DFT results

## Cu<sub>2</sub>LaO<sub>4</sub> [I4<sub>1</sub>/a, No. 88]
DFT-PBE results
net moment: 0.0 μB/atom

## cryolite-type CuNa<sub>3</sub>F<sub>6</sub>
DFT (r2SCAN) results
volume: 12 Å³/atom

## Cu<sub>11</sub>S<sub>8</sub> [R3m, No. 160]
DFT (r2SCAN) results
net moment: 0.0 μB/atom

## OsCoReB<sub>2</sub> [Imm2, No. 44]
DFT (r2SCAN) results
density: 15.49 g/cm³
energy above competing phases: 197 meV/atom
cohesive energy: 6.64 eV/atom
states at Fermi level: 0.55 per eV per atom

## BiTlF<sub>4</sub> [Pmn2<sub>1</sub>, No. 31]
DFT (r2SCAN) results
volume: 17 Å³/atom

## Re<sub>2</sub>TaSc [Fm-3m, No. 225]
DFT (r2SCAN) results
shear modulus: 92 GPa
Young's modulus: 244 GPa

## MoGeSi [I4mm]
DFT (r2SCAN) results
energy of formation: -0.3 eV/atom

## Mn2ZrW2I14 [C2]
r2SCAN+U+rVV10 results
largest atomic moment: 4.53 μB
magnetisation: 0.00 T
lead of parallel spins over the best other order: -95.7 meV per magnetic atom

## Cu<sub>3</sub>Pt [Pm-3m, No. 221]
DFT (r2SCAN) results
shear modulus: 61 GPa
Young's modulus: 166 GPa

## CrNbO4 [Cmcm]
r2SCAN+U results
net moment: 0.0 μB/atom

## farringtonite-type cobalt phosphate
r2SCAN+U results
volume: 12 Å³/atom
observed: volume = 11.17 Å³/atom (diffraction)

## NaCaCd3Tl [P63mc]
DFT (r2SCAN) results
volume: 25 Å³/atom

## TlCs<sub>2</sub>SbCl<sub>6</sub> [Fm-3m, No. 225]
hybrid DFT (HSE06) results
computed band gap: 2.1 eV

## Co<sub>4</sub>Ti<sub>3</sub>Ge<sub>3</sub> [Imm2, No. 44]
DFT (r2SCAN) results
computed band gap: 0.0 eV

## AgFe3O6 [C2/m]
r2SCAN+U results
energy of formation: -1.2 eV/atom

## Li<sub>2</sub>FeS<sub>2</sub>O<sub>8</sub> [P-3, No. 147], element: Fe
r2SCAN+U+V (U and V by linear response) results
largest moment of an atom by r2SCAN+U+V: 3.57 μB

## MoAgF<sub>8</sub> [I-4m2, No. 119]
hybrid DFT (HSE06) results
computed least direct gap: 2.85 eV
density: 4.06 g/cm³

## Co4NiPt [P-6], double counting: fixed, kelvin: 600
PBEsol+DMFT at 600 K with a fixed double counting results
magnetic ions' share of the states at the poorer edge of the gap by DMFT, taken as 0 if there is no gap or a wide band sets it: 0.0 %

## MnNiNaO<sub>4</sub> [P2<sub>1</sub>/m, No. 11]
DFT (r2SCAN) results
volume: 11 Å³/atom

## EuRh2Sn [Cmcm]
DFT-PBE results
density: 9.75 g/cm³
energy above competing phases: 79 meV/atom
cohesive energy: 4.63 eV/atom
states at Fermi level: 1.31 per eV per atom

## bonacinaite (ScAsO<sub>4</sub>·2H<sub>2</sub>O)
r2SCAN+rVV10 results
density: 2.82 g/cm³
energy above competing phases: 1 meV/atom
cohesive energy: 4.61 eV/atom

## Sc2Cr4Al3C3 [C2/m]
DFT (r2SCAN) results
density: 4.51 g/cm³
cohesive energy: 5.04 eV/atom
states at Fermi level: 0.33 per eV per atom

## IrNiEu [Imma, No. 74]
the free ion's multiplets results
free f ion's effective moment at 300 K: 3.1 μB

## ytterbium oxide [R-3c, No. 167]
r2SCAN+rVV10 results
energy of formation: -3.5 eV/atom
observed: Yb2O3 (Ia-3): formation enthalpy = -1814 kJ/mol (powder, 298 K, combustion calorimetry)